FeGe2 (I4/mcm): theory against experiment

Band gap: calculated: PBEsol+SOC 0.00 eV; GGA-PBEsol 0.00 eV; AM05+SOC 0.00 eV; LDA 0.00 eV; HSE 0.00 eV; GGA-PBE 0.00 eV; r²SCAN 0.00 eV; r2SCAN-L 0.00 eV; WC 0.00 eV; rSCAN 0.00 eV; MS-PBEl 0.00 eV; OFR2 0.00 eV; PBEsol+DMFT 0.00 eV; TM 0.00 eV | measured: 0 eV (metallic, no gap)
C12: calculated: r²SCAN 26.4 GPa | measured: 67 GPa (single crystal, 293 K)
Lattice constant a: calculated: r2SCAN+D3 5.868 Å; r²SCAN 5.925 Å; LAK 6.052 Å; vdW-DF2 6.167 Å; optB88-vdW 5.912 Å; LDA 5.746 Å; GGA-PBE 5.915 Å; PBE0 5.982 Å; PBE+D3 5.84 Å; GGA-PBEsol 5.816 Å; HSE 5.997 Å; RPBE 5.969 Å; MS2 5.838 Å; r2SCAN+rVV10 5.884 Å | measured: 5.911 Å (C16 type); 5.9 Å (tetragonal)
Resistivity at 300 K: calculated: phonons alone in PBEsol, with the spins held in order, at 300 K 45.41 μΩ cm; GGA-PBEsol 45 μΩ cm | measured: 140 μΩ cm (single crystal, along c, 295 K); 167 μΩ cm (single crystal, along c, 295 K, AC resistance bridge); 72 μΩ cm (single crystal, in the basal plane, 295 K, AC resistance bridge); 80 μΩ cm (single crystal, in the basal plane, 295 K)
C66: calculated: r²SCAN 107 GPa | measured: 88.7 GPa (single crystal, 293 K)
Lattice constant c: calculated: PBE0 4.949 Å; LDA 4.845 Å; revPBE+D3 4.86 Å; rVV10 4.987 Å; revTPSS 4.852 Å; optB88-vdW 4.955 Å; BEEF-vdW 4.966 Å; HSEsol 4.895 Å; GGA-PBE 4.94 Å; r2SCAN+rVV10 4.889 Å; AM05 4.866 Å; HSE 4.956 Å; r²SCAN 4.909 Å; GGA-PBEsol 4.881 Å | measured: 5.001 Å (C16 type); 4.941 Å (CuAl2 type); 4.94 Å (tetragonal); 4.936 Å (4.2 K, neutron powder diffraction)